Simulation summary

PET-OMAD-S (machine-learned potential) gives Rb₄O₈ICl₃ in Imm2 ([010] axis strained uniaxially by +2%) an E_strained − E_unstrained of 0.506 meV atom⁻¹ and a uniaxial normal stress (compression negative) of 0.344 GPa.
SevenNet-0 (machine-learned potential) gives Ba₂Cl₃Br in P3̄m1 (remark: without LO-TO splitting) an ω_max(Γ) of 189 cm-1.
MACE-MPA-0 (machine-learned potential) gives Ta₃Co₄Cu in Pmmm a lowest zone-center optical phonon frequency (negative if imaginary) of 56.54 cm-1.
rev-vdW-DF2 gives MgGe₂ZnO₄ in Pmm2 an enthalpy of formation of -1.50 eV per atom.
MACE-MPA-0 (machine-learned potential) predicts that TiPdGeSi in Pmn2₁ (remark: doubtful: it relaxed to a cell whose proportions differ from the given one's by over 8%) has a lowest zone-center optical phonon frequency (negative if imaginary) of 52.92 cm-1.
PET-OMat-S (machine-learned potential) gives AlB2-type CrB2 in P6/mmm an atomic volume of 7.6 Å^3/atom. In experiments on it, the volume is 7.82 Å³/atom (diffraction).
WC predicts that Mn₂MoS₄Se₂ in P3m1 has a net spin moment of 0.25 μ_B/atom.
DD-RSH-CAM gives ScAl6GaN8 in P3m1 a calculated electronic band gap of 4.87 eV.
PBEsol+D3 gives KSbBr₄ in C2/m a calculated direct band gap of 1.665 eV.
SevenNet-0 (machine-learned potential) predicts that TlRuCrO₆ in P312 has an atomic volume of 12.3 Å^3/atom.
HSE06 hybrid DFT gives CaScAl₆ in P4/mmm a density of states within about 0.2 eV of the Fermi energy of 0.270 states/eV per atom.
HSEsol predicts that Pd₂Sn in Cmc2₁ has a calculated electronic band gap of 0.00 eV. In the lab, Pd2Sn (C37, Pnma) shows a band gap of 0 eV (a metal, no gap).